Simulation summary

- Ca2Mg(CO3)3 (P31c): DFT (r2SCAN) V/N 11.2 Å³ per atom
- CuBe2 (I4/mmm): DFT (r2SCAN) V/N 9.0 Å³ per atom
- BeSiS3 (C222_1): r²SCAN+rVV10 V/N 17.9 Å³ per atom
- Ti3Ni2Sn3 (P3m1): r²SCAN+rVV10 V/N 18.3 Å³ per atom
- CaLaFeO4 (Cmc2_1): r²SCAN+U V/N 13.1 Å³ per atom
- Zn3AlPS3 (Amm2): DFT (r2SCAN) V/N 19.8 Å³ per atom
- PbGeTeSe (Pmn2_1): r²SCAN+rVV10 V/N 28.4 Å³ per atom
- LiTa8Mo4N16 (P4/mmm): r²SCAN+rVV10 V/N 10.5 Å³ per atom
- CaY3Te4 (Pm-3m): r²SCAN+rVV10 V/N 29.4 Å³ per atom
- geikielite (magnesium titanium trioxide): DFT (r2SCAN) V/N 10.2 Å³ per atom; vs measured: volume 10.25 Å³/atom (diffraction)
- magnesium hydroxide bromide (P-3m1): r²SCAN+rVV10 V/N 14.4 Å³ per atom
- Na2Ba4Sn7Sb2O24 (P-1): DFT (r2SCAN) V/N 15.4 Å³ per atom
- LiMo2N3 (P6_3/mmc): DFT (r2SCAN) V/N 9.6 Å³ per atom
- NiSc4N3 (P4mm): DFT (r2SCAN) V/N 12.5 Å³ per atom
- La5Ru4As4O6 (I4/mmm): DFT (r2SCAN) V/N 18.2 Å³ per atom
- Tb2MnVO8 (I-4m2): r²SCAN+rVV10 V/N 13.2 Å³ per atom
- YCoC (P4_2/mmc): DFT (r2SCAN) V/N 15.3 Å³ per atom
- CoGa2 (P4/mmm): DFT (r2SCAN) V/N 14.6 Å³ per atom
- V2CSb (P63/mmc): DFT (r2SCAN) V/N 13.6 Å³ per atom
- MgZr2N3 (C2/c): DFT (PBEsol) V/N 11.4 Å³ per atom
- chalcopyrite zinc silicon diarsenide: r²SCANh V/N 21.4 Å³ per atom
- HgZn10Tl (I4_1/amd): DFT (PBEsol) V/N 16.4 Å³ per atom
- Mg4HgCd4S9 (P3m1): DFT (r2SCAN) V/N 24.3 Å³ per atom
- Ta3ReC2 (P4mm): DFT (r2SCAN) V/N 13.1 Å³ per atom
- MoCrB2 (Amm2): DFT (r2SCAN) V/N 9.5 Å³ per atom
- Na2AgAl4Ge2 (I4/mmm): DFT (r2SCAN) V/N 20.1 Å³ per atom
- AgCdP (F-43m): DFT (r2SCAN) V/N 20.3 Å³ per atom
- Hf3Al3C5 (P6_3/mmc): DFT (r2SCAN) V/N 11.9 Å³ per atom
- HfTiCuAl5 (Pmm2): DFT (r2SCAN) V/N 15.6 Å³ per atom
- InNbO3 (P1), no spin: DFT (r2SCAN) V/N 15.1 Å³ per atom
- InSbS (Pnma): r²SCAN+rVV10 V/N 28.3 Å³ per atom
- brannerite-type magnesium metavanadate (C2/m): DFT (r2SCAN) V/N 11.2 Å³ per atom; vs measured: volume 11.28 Å³/atom (diffraction)